Rh-Pt-Ag-Al compound RhPtAg₂Al₄ (P4mm, no. 99)
functional: HSE
volume: 15.1 Å3/atom

FeCo₂B₄ (iron cobalt boride) (Immm, no. 71)
functional: r²SCAN
volume: 7.6 Å3/atom

ZrPtGe₂ (zirconium platinum germanide) (P4/nmm, no. 129), at 4 GPa
functional: GGA-PBEsol
volume: 16.5 Å3/atom

W3TaS2Se4Te2 (P3m1), P3m1 order with 8% unlike pairs
functional: rev-vdW-DF2
volume: 21.4 Å3/atom

Mn6NO (R-3)
functional: GGA-PBEsol
remark: not the ground state; doubtful
volume: 9.4 Å3/atom

Mg2GeSiO6 (Cc), -1.2% uniaxial strain along [001]
functional: GGA-PBEsol
volume: 10.5 Å3/atom

InTe (indium telluride) (Fm3̄m, no. 225)
functional: r²SCAN+D3(BJ)
volume: 29.3 Å3/atom
experiment: volume 29.22 Å³/atom (diffraction)

GeC (P4̄m2, no. 115)
functional: MS2
remark: doubtful: it relaxed to a cell whose proportions differ from the given one's by over 8%
volume: 12.2 Å3/atom

Ti-Nb-Al compound TiNb₅Al₂ (P4̄m2, no. 115)
functional: vdW-DF2
volume: 18.2 Å3/atom

InAgGeS₄ (I4̄, no. 82)
functional: MACE-MPA-0+D3(BJ) (machine-learned potential)
volume: 23.9 Å3/atom

PtO (platinum oxide) (Fm3̄m, no. 225)
functional: r²SCAN
volume: 12.0 Å3/atom
experiment: PtO (P42/mmc): volume 12.34 Å³/atom (diffraction)

Hf-Ni-Bi compound Hf₆NiBi₂ (P6̄2m, no. 189)
functional: HISS
volume: 21.2 Å3/atom